## gamma-Nb4N3 [I4/mmm], +1.5% uniaxial strain along [110]
r2SCAN results
lattice constant a: 4.415 angstrom
c: 8.596 angstrom
theoretical density: 8.201 g/cm3
mean NN distance: 2.175 angstrom
minimum first-shell coordination distance d_min of Nb: 2.149 angstrom
longest Nb bond length in the first coordination shell: 2.232 angstrom
experimental value: unstrained Nb4N3 (γ, I4/mmm): a = 4.386, c = 8.683 Å; unstrained NbN0.75 (alloy, γ, I4/mmm): density = 8.32 g/cm³ (pycnometric)

## trigonal HfPt2S2Se4 [P3m1, #156], ε_biax = -0.8% in the (0001) plane
HSE06+D3 results
lattice constant a: 3.631 angstrom
c: 17.14 angstrom
theoretical density: 8.046 g/cm3
mean NN distance: 2.491 angstrom
minimum first-shell coordination distance d_min of Pt: 2.407 angstrom
longest Pt bond length in the first coordination shell: 2.483 angstrom

## D022 TaAl3 [I4/mmm, #139]
r2SCAN results
lattice constant a: 3.834 angstrom
c: 8.500 angstrom
theoretical density: 6.960 g/cm3
mean NN distance: 2.711 angstrom
experimental value: a = 5.433 Å (D0_22 type, larger face-centred cell), density = 7.02 g/cm³ (298 K)

## orthorhombic Co2C (cobalt carbide) [Pnnm, #58]
r2SCAN results
lattice constant a: 4.323 angstrom
lattice constant b: 4.327 angstrom
c: 2.860 angstrom
theoretical density: 8.064 g/cm3
mean NN distance: 1.886 angstrom
minimum first-shell coordination distance d_min of C: 1.886 angstrom
experimental value: a = 4.465 Å (powder, on the paper's own axes), density = 7.651 g/cm³ (X-ray)

## trigonal SnGe8Si3 [P3m1, #156]
PBEsol results
lattice constant a: 4.003 angstrom
c: 19.83 angstrom
theoretical density: 4.733 g/cm3
mean NN distance: 2.436 angstrom

## monoclinic MnC2N2S2 [C2/m, #12], spin-parallel state
rev-vdW-DF2 results
lattice constant a: 10.63 angstrom
lattice constant b: 3.869 angstrom
c: 6.059 angstrom
theoretical density: 2.327 g/cm3
mean NN distance: 1.430 angstrom
experimental value: MnC2N2S2 (C2/m): a = 10.837, b = 3.882, c = 6.218 Å (1.5 K, neutron powder diffraction, on the paper's own axes)

## orthorhombic intermetallic MnFe3PtNi [Pmm2, #25], at 5 GPa
PBEsol results
remark: doubtful
lattice constant a: 2.540 angstrom
lattice constant b: 3.554 angstrom
c: 7.570 angstrom
theoretical density: 11.57 g/cm3
mean NN distance: 2.429 angstrom
minimum first-shell coordination distance d_min of Pt: 2.540 angstrom

## tetragonal intermetallic Co4PtAl5 [P4/mmm, #123]
r2SCAN results
lattice constant a: 2.804 angstrom
c: 15.10 angstrom
theoretical density: 7.912 g/cm3
mean NN distance: 2.470 angstrom

## tetragonal ordered In0.8Ga0.2N [I-4, #82], ε_biax = +2.4% in the (001) plane
r2SCAN results
lattice constant a: 7.919 angstrom
c: 4.745 angstrom
theoretical density: 6.687 g/cm3
mean NN distance: 2.069 angstrom
minimum first-shell coordination distance d_min of N: 1.977 angstrom
longest N bond length in the first coordination shell: 2.183 angstrom

## monoclinic WMo3P6Sb2 [Cm, #8]
r2SCAN results
lattice constant a: 11.73 angstrom
lattice constant b: 3.222 angstrom
c: 10.44 angstrom
theoretical density: 7.592 g/cm3
mean NN distance: 2.383 angstrom
lattice parameter β (conventional cell): 91.96 degrees

## V2AlC MAX phase [P63/mmc], -0.8% biaxial strain in the (11-20) plane
r2SCAN results
lattice constant a: 2.872 angstrom
c: 13.01 angstrom
theoretical density: 5.001 g/cm3
mean NN distance: 2.177 angstrom
minimum first-shell coordination distance d_min of V: 2.002 angstrom
longest V bond length in the first coordination shell: 2.012 angstrom
experimental value: unstrained V2AlC (211 MAX phase, P63/mmc): density = 4.82 g/cm³ (theoretical density from lattice parameters); unstrained V2AlC (P63/mmc): a = 2.914, c = 13.141 Å (polycrystal, powder X-ray diffraction)

## hexagonal intermetallic EuPd5 [P6/mmm, #191]
PBEsol results
lattice constant a: 5.287 angstrom
c: 4.379 angstrom
theoretical density: 10.72 g/cm3
mean NN distance: 2.720 angstrom
minimum first-shell coordination distance d_min of Pd: 2.643 angstrom
longest Pd bond length in the first coordination shell: 2.669 angstrom

## tetragonal NaLiBeGeSe4 [I-4, #82]
HSE06 results
lattice constant a: 6.213 angstrom
c: 9.576 angstrom
theoretical density: 3.840 g/cm3
mean NN distance: 2.385 angstrom
minimum first-shell coordination distance d_min of Se: 2.248 angstrom
longest Se bond length in the first coordination shell: 2.829 angstrom

## tetragonal intermetallic W2Ir3Zn [P4/mmm, #123]
PBEsol results
lattice constant a: 2.791 angstrom
c: 11.08 angstrom
theoretical density: 19.43 g/cm3
mean NN distance: 2.686 angstrom

## orthorhombic intermetallic CrPt [Pmma, #51], ε_biax = -2% in the (001) plane
r2SCAN results
lattice constant a: 4.335 angstrom
lattice constant b: 2.699 angstrom
c: 4.831 angstrom
theoretical density: 14.52 g/cm3
mean NN distance: 2.650 angstrom
minimum first-shell coordination distance d_min of Pt: 2.650 angstrom

## gamma-glycine (C2H5NO2), at 1 GPa
HSE06+D3 results
lattice constant a: 6.885 angstrom
c: 5.421 angstrom
theoretical density: 1.680 g/cm3
mean NN distance: 1.118 angstrom
minimum first-shell coordination distance d_min of H: 1.031 angstrom
longest H bond length in the first coordination shell: 1.089 angstrom
experimental value: C2H5NO2 (P31) at ambient pressure: a = 7.037, c = 5.483 Å (295 K, diffraction)

## Ti2CrCN2 [Fmm2], at 12 GPa
r2SCAN results
lattice constant a: 4.179 angstrom
lattice constant b: 4.180 angstrom
c: 12.48 angstrom
theoretical density: 5.717 g/cm3
mean NN distance: 2.054 angstrom
minimum first-shell coordination distance d_min of Ti: 2.052 angstrom

## Ca4Zr3O10 [I4/mmm], at 2 GPa
HSE06 results
lattice constant a: 4.086 angstrom
c: 28.21 angstrom
theoretical density: 4.188 g/cm3
mean NN distance: 2.151 angstrom
minimum first-shell coordination distance d_min of O: 2.033 angstrom
longest O bond length in the first coordination shell: 2.170 angstrom

## UGeS [P4/nmm]
PBEsol results
lattice constant a: 3.760 angstrom
c: 7.949 angstrom
theoretical density: 10.13 g/cm3
mean NN distance: 2.679 angstrom
experimental value: a = 3.82 Å (X-ray powder diffraction), density = 9.43 g/cm³ (tetragonal, X-ray density)

## demicheleite-(Br) (BiSBr) [Pnma, #62]
r2SCAN+D3(BJ) results
lattice constant a: 8.235 angstrom
lattice constant b: 4.060 angstrom
c: 9.856 angstrom
theoretical density: 6.469 g/cm3
mean NN distance: 2.748 angstrom
minimum first-shell coordination distance d_min of Bi: 2.606 angstrom
experimental value: a = 8.02, b = 4.01, c = 9.7 Å (diffraction, on the paper's own axes), density = 6.83 g/cm³ (298 K, X-ray)

## Hf4Ru5Zn [P4/mmm], at 15 GPa
r2SCAN results
lattice constant a: 3.149 angstrom
c: 15.30 angstrom
theoretical density: 14.07 g/cm3
mean NN distance: 2.676 angstrom
minimum first-shell coordination distance d_min of Zn: 2.615 angstrom
longest Zn bond length in the first coordination shell: 3.149 angstrom

## Pb2SnTiO6 [Fm-3m]
r2SCAN results
lattice constant a: 8.021 angstrom
theoretical density: 8.713 g/cm3
mean NN distance: 2.145 angstrom
minimum first-shell coordination distance d_min of O: 1.961 angstrom
longest O bond length in the first coordination shell: 2.050 angstrom

## monoclinic WAs2 (tungsten arsenide) [C2/m, #12]
r2SCAN results
lattice constant a: 9.080 angstrom
lattice constant b: 3.351 angstrom
c: 7.715 angstrom
theoretical density: 10.84 g/cm3
mean NN distance: 2.544 angstrom
lattice parameter β (conventional cell): 119.4 degrees
experimental value: a = 9.085, b = 3.318, c = 7.69 Å (powder, X-ray diffraction, on the paper's own axes)

## Fe2Sb3 [R-3c], +0.75% biaxial strain in the (0001) plane
PBEsol results
lattice constant a: 6.408 angstrom
c: 15.91 angstrom
theoretical density: 8.400 g/cm3
mean NN distance: 2.505 angstrom
minimum first-shell coordination distance d_min of Fe: 2.505 angstrom
strain along the (0001) plane normal: -0.857 %

## trigonal BaIrGeO6 [P312, #149]
r2SCAN results
lattice constant a: 5.127 angstrom
c: 5.795 angstrom
theoretical density: 6.269 g/cm3
mean NN distance: 1.997 angstrom
minimum first-shell coordination distance d_min of Ba: 2.678 angstrom
longest Ba bond length in the first coordination shell: 2.678 angstrom

## In3GaTeS3 [Pm], -1% biaxial strain in the (001) plane
r2SCAN results
lattice constant a: 4.833 angstrom
lattice constant b: 3.962 angstrom
c: 10.73 angstrom
theoretical density: 5.157 g/cm3
mean NN distance: 2.515 angstrom
minimum first-shell coordination distance d_min of Ga: 2.328 angstrom

## tetragonal intermetallic Pt2PdFe9 [P4/mmm, #123], uniaxial [001] strain of -1.5%
PBEsol results
lattice constant a: 3.701 angstrom
c: 10.86 angstrom
theoretical density: 11.16 g/cm3
mean NN distance: 2.584 angstrom
minimum first-shell coordination distance d_min of Fe: 2.582 angstrom
longest Fe bond length in the first coordination shell: 2.617 angstrom

## orthorhombic ordered Sn0.5Ge0.5O2 [Cmmm, #65], ε_biax = -1.2% in the (100) plane
r2SCAN results
lattice constant a: 6.473 angstrom
lattice constant b: 6.472 angstrom
c: 3.014 angstrom
theoretical density: 6.717 g/cm3
mean NN distance: 1.918 angstrom
minimum first-shell coordination distance d_min of Ge: 1.881 angstrom

## hexagonal MnAl2Si (manganese aluminum silicide) [P63/mmc, #194]
PBEsol results
lattice constant a: 3.971 angstrom
c: 7.937 angstrom
theoretical density: 4.198 g/cm3
mean NN distance: 2.454 angstrom

## BaGe3Te4 [Pm], +1.5% biaxial strain in the (100) plane
r2SCAN results
lattice constant a: 4.601 angstrom
lattice constant b: 4.382 angstrom
c: 13.14 angstrom
theoretical density: 5.462 g/cm3
mean NN distance: 2.831 angstrom
minimum first-shell coordination distance d_min of Ba: 3.412 angstrom

## Ruddlesden–Popper Li2SrNb2O7 [I4/mmm, #139], ε_biax = -1% in the (001) plane
HSE06 results
lattice constant a: 3.898 angstrom
c: 18.41 angstrom
theoretical density: 4.743 g/cm3
mean NN distance: 2.018 angstrom
minimum first-shell coordination distance d_min of Li: 2.047 angstrom
longest Li bond length in the first coordination shell: 2.047 angstrom
experimental value: unstrained Li2SrNb2O7 (I4/mmm): a = 3.958, c = 18.011 Å (diffraction)

## monoclinic In3GaAl2As6 (indium gallium aluminum arsenide) [Cm, #8], ε_biax = +1.2% in the (001) plane
HSE06 results
lattice constant a: 13.96 angstrom
lattice constant b: 4.206 angstrom
c: 11.68 angstrom
theoretical density: 4.921 g/cm3
mean NN distance: 2.511 angstrom
minimum first-shell coordination distance d_min of Ga: 2.465 angstrom